DFT results

HfZrSe2Te2 in Pm, 2D slab, 1-layer-thick film; PBE (remark: doubtful: it includes the strain energy of another functional's geometry); heat of formation -1.19 eV/atom
2H-aluminium phosphide; PBE; volume per atom 20.9 Å^3/atom
iron orthoniobate in Cmmm, N_O (next to 2 Fe and 1 Nb), in-plane biaxial strain of +2%, (001)-oriented ({001} in the tetragonal setting), 1 of 16 sites doped; PBEsol (remark: not the ground state); a-axis length 6.659 Å; b 6.833 Å; lattice parameter c 2.959 Å; average distance from the impurity site to the 3 nearest atoms 1.905 Å; relative change in volume per atom -1.185 %
Ni4SiGeO8 in F-43m; PET-OMat-S (machine-learned potential); isotropic shear modulus μ (Hill approximation) 89.43 GPa; isotropic Young's modulus in the Voigt–Reuss–Hill (VRH) scheme 230.6 GPa; highest Gamma-point phonon wavenumber of the calculated cell 772.5 cm⁻¹; ΔH_mix relative to Ni2GeO4 (Fd-3m) and Ni2SiO4 (Fd-3m) 3.061 meV/atom; Poisson's ratio from the Hill-averaged bulk and shear moduli 0.289; polycrystalline P-wave velocity 7.375 km/s
CaCd2P2(11-20) slab in P-3m1, film 8.5 angstroms in thickness; r²SCAN; theoretical minimum direct energy gap 1.087 eV [measured: bulk CaCd2P2 (P-3m1): band gap 1.58 eV (powder, photoluminescence)]
orthorhombic TiNiSi(001) slab in Pnma, film 10.4 angstroms in thickness; PBEsol; density of states within about 0.2 eV of the Fermi energy 0.830 states/eV per atom
Sc3In2N5(100) slab in C2/m, film 13.8 angstroms in thickness; r²SCAN; surface energy per unit area 2.61 J m-2
Bi2Te3-type diindium tritelluride, 2D slab, 1-layer-thick film; PBE+D3(BJ); ⟨dNN⟩ 2.931 Å; distance between the outermost atomic planes 7.074 Å; a-axis length 4.203 Å
InGa3As4(010) slab in Cm, film 6.1 angstroms in thickness; SevenNet-l3i5+D3(BJ) (machine-learned potential); surface energy per unit area 0.71 J m-2
HfNiSi2(100) slab in Pmn21, film 5.7 angstroms in thickness; PBEsol; ⟨dNN⟩ 2.425 Å; slab thickness d between the centres of the outermost atoms 4.138 Å; minimum interatomic distance 2.286 Å
Sn8Ge4Pb3Si in P3m1; r2SCAN+rVV10 (remark: doubtful: it includes the strain energy of another functional's geometry); heat of formation 0.16 eV/atom
Sc2InGaN4 in Cmmm, neutral V_Ga, periodic cell with 32 atoms; PBE (remark: doubtful); net μ_spin per cell 0.444 Bohr magnetons; highest spin magnetic moment among all atomic sites 0.042 Bohr magnetons
Nb2Mo4IrPt in Pm, neutral Nb vacancy (site 1 of 2), 32-atom cell, from the pure elements; r²SCAN; defect formation energy 2.95 eV
rutile iridium dioxide(001) slab, film 7.9 angstroms in thickness; PBE (remark: doubtful: it includes the strain energy of another functional's geometry); surface energy per unit area 2.51 J m-2
Ti7C3N4 in R3m, Zr substituting for Ti (site 6 of 7), 14.3% Zr; vdW-DF-cx; density of states within about 0.4 eV of the Fermi energy 0.317 states/eV per atom
Ti3Pb in P63/mmc, Mg_Pb, biaxial ε∥ = +1.2% on (0001), 25% Mg; r2SCAN+rVV10; density of states within about 0.4 eV of the Fermi energy 1.091 states/eV per atom